DFT results

r²SCAN+rVV10 run on Ho2Mg in Cmcm (remark: 4f levels left out) finished: calculated bandgap energy = 0.00 eV
r²SCAN+rVV10 run on Na2HgS2 in P21/c, No. 14, (100)-oriented surface finished: IP = 4.32 eV
r²SCAN run on cubic gadolinium oxide, (111)-oriented surface finished: surface energy per unit area = 0.98 J/m2
r²SCAN run on LiCaNi2Ge2 in Pmn21, No. 31 finished: G = 40 GPa, elastic modulus = 104 GPa
r²SCAN run on Ca2CuSi in Amm2 finished: bulk resistivity at room temperature = 29.0 μΩ-cm
r²SCAN with independent particles and HSE06's gap, at 589 nm run on KYGeS4 in P21, No. 4 finished: birefringence at 589 nm (if below the direct band gap) = 0.127, sub-direct-gap refractive index n(589 nm) = 2.26
B3LYP run on chalcopyrite copper aluminum ditelluride finished: calculated smallest valence-to-conduction band separation at the same k-point = 2.29 eV, calculated fundamental gap including spin–orbit effects = 2.09 eV, ρ = 4.94 g/cc, formation energy with respect to competing phases = -89 meV atom⁻¹ [lab value: band gap 2.06 eV, band gap 2.06 eV (chalcopyrite, 300 K), density 5.5 g/cm³ (chalcopyrite)]
r²SCAN run on sillenite-type Bi12GeO20 finished: total magnetic moment per atom = 0.00 μB/atom
r²SCAN run on Ba4Hf3TiO12 in P4/mmm, No. 123 finished: atomic volume = 14.1 Å3/atom
r²SCAN+rVV10 run on ThCuPO in P4/nmm, No. 129 finished: total magnetic moment per atom = 0.00 μB/atom
r²SCAN run on Ni2Ir in Immm finished: ρ = 14.29 g/cc, formation energy with respect to competing phases = 32 meV atom⁻¹, cohesive energy per atom = 5.43 eV per atom, Fermi-level density of states = 0.82 per eV per atom
r²SCAN run on Ti8C4N in R-3m, No. 166 finished: E_f = -1.02 eV per atom
r²SCAN+U, quasi-harmonic to first order run on Cr4SiSe8 in F-43m finished: average linear thermal expansion coefficient at 300 K (r2SCAN+U) = 11.1 ppm/K, average linear CTE (300–1000 K, r2SCAN+U) = 11.7 ppm/K, r2SCAN+U Grüneisen parameter γ at 300 K = 1.02, product of volumetric thermal expansion coefficient and isothermal bulk modulus at 300 K (r2SCAN+U) = 1.77 MPa/K
r²SCAN+rVV10 run on TbS2 in P21/c finished: G = 52 GPa, elastic modulus = 131 GPa
r²SCAN run on La3Al2 in Immm, No. 71, (011)-oriented surface finished: surface energy per unit area = 0.86 J/m2
r²SCAN+rVV10 run on Si2Se in Pmmn finished: G = 32 GPa, elastic modulus = 76 GPa